YbNiSb (F-43m) (+2.4% biaxial strain in the (001) plane, other dimensions held) was studied in SevenNet-l3i5 (machine-learned potential), where its total energy per atom referenced to zero strain equals 12.88 meV atom⁻¹ and its average in-plane stress (tensile positive) equals 3.743 GPa.

elemental tin (Fm-3m) was studied in revPBE+D3(BJ), where its volume per atom equals 26.5 Å3/atom. In experiments on Sn (I41/amd), the volume is 27.05 Å³/atom (diffraction).